| Compound | Symmetry | Case | Theory | Remark | Result | experimental value |
|---|---|---|---|---|---|---|
| SrAlInSnO6 | R3 | - | PET-OMat-S (machine-learned potential) | - | mean atomic volume 15 Å³/atom | - |
| tetragonal germanium diselenide | I4/mcm | - | DFT-PBEsol | - | DOS within ~0.2 eV of E_F 0.137 states/eV per atom | - |
| AgMg2InO4 | I-42m | - | HISS | - | theoretical E_g 2.8 eV | - |
| HfAl5 | Cmmm | -1% uniaxial strain along [001] | DFT-HSE06 | - | min. optical phonon freq. at Γ (imag. as negative) 144.7 cm^-1 | - |
| zircon-type yttrium orthovanadate | - | - | B1WC | - | theoretical E_g 4.3 eV | band gap = 3.8 eV |
| tetragonal Li₂RaSiS₄ | I-42m | - | optB86b-vdW | - | E_f -1.5 eV atom⁻¹ | - |
| rhombohedral Sr₂AsI | R-3m | - | DFT-HSE06 | - | theoretical E_g 2.2 eV | - |
| HfSeTe | P3m1 | - | r²SCAN+rVV10 | - | mean atomic volume 28 Å³/atom | - |
| W4SeTe7 | Cm | - | rVV10 | - | E_f 0.0 eV atom⁻¹ | - |
| Cu3SbTe4 | P-43m | - | DFT-PBEsol | - | DOS within ~0.4 eV of E_F 0.453 states/eV per atom; G_H 16.81 GPa; VRH Young's modulus 45.98 GPa; single-crystal elastic constant C11 74.22 GPa; single-crystal elastic constant C12 49.41 GPa; single-crystal elastic constant C44 20.62 GPa | - |
| tetragonal ordered Cs₀.₅K₀.₅HI₂ | I422 | - | PET-MAD-S 1.6 (machine-learned potential) | - | E_f -1.0 eV atom⁻¹ | - |
| rhombohedral ordered Cs₁.₅Li₁.₅Sb | R-3m | - | DFT-PBEsol | - | mean atomic volume 38 Å³/atom | - |
| D019 WIr₃ | P6₃/mmc | - | r²SCAN-L | - | mean atomic volume 15 Å³/atom | volume = 14.35 Å³/atom (diffraction) |
| hexagonal magnesium germanium nitride | P6₃/mmc | on the lattice of FeGeN2 | DFT-PBEsol | - | min. optical phonon freq. at Γ (imag. as negative) -67.75 cm^-1 | - |
| trigonal CsPdO₆I | P312 | - | MACE-MPA-0+D3(BJ) (machine-learned potential) | without LO-TO splitting | highest-frequency Γ mode without LO–TO splitting 593 cm^-1 | - |
| monoclinic scandium(III) selenide | C2/m | - | DFT (LDA) | - | bulk modulus K 63 GPa | - |